formula, space group, system, functional, remark, mean atomic volume [Å^3/atom], lab value
Ga3PSb2, P3m1, -, mBEEF, doubtful: the cell may not be fully relaxed, 26, -
orthorhombic Cu₂Si₂S₃O₃, Pmm2, -, rVV10, -, 17, -
tetragonal GeSi₃, P4̄m2, +2.4% uniaxial strain along [100], PET-MAD-S 1.6 (machine-learned potential), -, 21, -
monoclinic HfTaIr₂, Pm, -, DFT-HSE06, -, 17, -
Y4SiGeS2, I-4m2, -, DFT (LDA), -, 22, -
hexagonal WC, P-6m2, -, SCAN, -, 10, volume = 10.32 Å³/atom (diffraction)
hexagonal HfTe₂ (hafnium ditelluride), P6₃mc, +1% biaxial strain in the (0001) plane, optB88-vdW, -, 33, -
monoclinic Mg₂Nb₂O₇, C2/m, -, MS1, -, 14, -
tetragonal NiCu₂In, P4/mmm, -, PET-OMAD-S (machine-learned potential), -, 13, -
tetragonal Cu₂AuSbSe₄, I4̄2m, -, DFT-HSE06, -, 24, -
rhombohedral Sr₃CuAg₂As₃, R32, -, PET-OMAD-S (machine-learned potential), -, 24, -
trigonal MgYAu₂Cd₂, P3̄m1, -, r²SCAN+rVV10, -, 21, -